Within r2SCAN, Ba3 Sn4 Zn2 (C2/m, #12) (+2% (001) biaxial strain) is found to have an electronic density of states near the Fermi level (within about 0.2 eV) of 0.234 states/eV per atom, a strain energy of 6.859 meV/atom and a mean in-plane stress σ∥ (positive = tensile) of 1.637 GPa. Co4 Ni3 Pt1 (Pmm2, #25) (+2% biaxial strain parallel to (010), zero out-of-plane strain) was studied in HSE06 (remark: doubtful: the cells may be in different spin or electronic states, so their differences needn't come from the stated change), where its electronic density of states near the Fermi level (within about 0.2 eV) equals 0.406 states/eV per atom, its spin polarization P close to the Fermi level equals -44.85 % and its maximum local spin moment equals 2.220 Bohr magnetons. Within PBEsol, Cu3Au-type PtNi₃ (+1% (111) biaxial strain) is found to have an electronic density of states near the Fermi level (within about 0.2 eV) of 1.644 states/eV per atom, a mean Fermi speed of 2.501 10⁵ m/s, a spin polarization P close to the Fermi level of -62.76 %, a maximum local spin moment of 0.691 Bohr magnetons, a magnetocrystalline anisotropy energy (positive for an easy axis) of 0.058 meV/atom and a uniaxial magnetocrystalline anisotropy constant Ku (positive for easy axis) of 0.782 MJ/m³. Within HSE12s, Mo1 Ru2 W1 (P4/mmm, #123) is found to have an electronic density of states near the Fermi level (within about 0.2 eV) of 0.788 states/eV per atom and a mean Fermi speed of 7.322 10⁵ m/s. Ga3 Hf1 Zn3 (R3̄m, #166) (-1.5% (0001) biaxial strain) was studied in WC, where its electronic density of states near the Fermi level (within about 0.2 eV) equals 0.258 states/eV per atom. Within HSE06, Y4LuP5 (I4/m) (+3% biaxial strain in the (001) plane, other dimensions held) is found to have an electronic density of states near the Fermi level (within about 0.2 eV) of 0.034 states/eV per atom. Ba1 Ca2 Cu2 Ga2 (R3̄m, #166) was studied in SCAN+rVV10, where its electronic density of states near the Fermi level (within about 0.2 eV) equals 0.710 states/eV per atom. Within MS-B86bl, Co1 Sc1 Si2 Ta1 (C2/m, #12) (+2% biaxial strain parallel to (010), zero out-of-plane strain) is found to have an electronic density of states near the Fermi level (within about 0.2 eV) of 0.650 states/eV per atom. Within HSE12, Ge2 Ir1 Rh1 Sr1 (I4̄m2, #119) (+1.5% (110) biaxial strain) is found to have an electronic density of states near the Fermi level (within about 0.2 eV) of 0.174 states/eV per atom. Au3 P1 S4 (P4̄3m, #215) was studied in WC+SOC, where its electronic density of states near the Fermi level (within about 0.2 eV) equals 0.175 states/eV per atom. Within PBEsol+SOC, MoPt2-type VNi₂ is found to have an electronic density of states near the Fermi level (within about 0.2 eV) of 0.859 states/eV per atom. Within optB88-vdW, S3 Te1 Ti2 (P3m1, #156) (6 GPa) is found to have an electronic density of states near the Fermi level (within about 0.2 eV) of 0.364 states/eV per atom. Within PBEsol, Ag3 Ba2 Li1 Sn4 (P4̄m2, #115) is found to have an electronic density of states near the Fermi level (within about 0.2 eV) of 0.539 states/eV per atom. aluminum diboride (AlB₂) (P6/mmm, #191) was studied in HSE12, where its electronic density of states near the Fermi level (within about 0.2 eV) equals 0.101 states/eV per atom. Within PBEsol, Co2 Nb1 Sb1 (Fm3̄m, #225) is found to have an electronic density of states near the Fermi level (within about 0.2 eV) of 1.377 states/eV per atom, a mean Fermi speed of 1.927 10⁵ m/s, a spin polarization P close to the Fermi level of -37.85 % and a maximum local spin moment of 0.264 Bohr magnetons. Within PBEsol, Co3 Pt2 (P3̄m1, #164) (-0.75% (0001) biaxial strain) (remark: doubtful) is found to have an electronic density of states near the Fermi level (within about 0.2 eV) of 0.930 states/eV per atom, a spin polarization P close to the Fermi level of -36.45 %, a maximum local spin moment of 1.859 Bohr magnetons and a strain energy of 2.525 meV/atom. Within BEEF-vdW, Co1 Fe4 Si2 (R3̄m, #166) (lattice fixed to that of Fe₄CoGe₂) is found to have an electronic density of states near the Fermi level (within about 0.2 eV) of 0.472 states/eV per atom, a spin polarization P close to the Fermi level of 12.28 % and a maximum local spin moment of 2.395 Bohr magnetons. B4 N1 P2 Sb1 (P3m1, #156) was studied in HSE06, where its electronic density of states near the Fermi level (within about 0.2 eV) equals 0.052 states/eV per atom. When unstrained Cu2MnSnS4 (I-42m) is measured, the ordered moment is 4.28 μB (single crystal, for Mn, 2 K, single-crystal neutron diffraction). stannite-type copper manganese tin sulfide (uniaxial strain ε = -1% along [001]) was studied in PBEsol, where its electronic density of states near the Fermi level (within about 0.2 eV) equals 0.158 states/eV per atom, its spin polarization P close to the Fermi level equals 26.39 %, its maximum local spin moment equals 3.982 Bohr magnetons, its strain energy equals 0.296 meV/atom and its stress along the uniaxial loading direction (positive for tension) equals -0.440 GPa. Co2 Mo1 Y2 (Immm, #71) was studied in BEEF-vdW, where its electronic density of states near the Fermi level (within about 0.2 eV) equals 0.926 states/eV per atom. Nb5Ru (Cmmm) (+1.5% shear strain between [001] and [100]) was studied in r2SCAN, where its electronic density of states near the Fermi level (within about 0.2 eV) equals 0.740 states/eV per atom, its strain energy equals 0.593 meV/atom and its shear stress equals 0.659 GPa. Within LDA, Ni7 V1 (P6̄m2, #187) is found to have an electronic density of states near the Fermi level (within about 0.2 eV) of 1.472 states/eV per atom. B2 CoAl (Pm-3m) was studied in r²SCAN+SOC, where its electronic density of states near the Fermi level (within about 0.2 eV) equals 0.384 states/eV per atom. Al5 Co4 W1 (P4/mmm, #123) was studied in r2SCAN (remark: doubtful: the cells may be in different spin or electronic states, so their differences needn't come from the stated change), where its electronic density of states near the Fermi level (within about 0.2 eV) equals 0.333 states/eV per atom.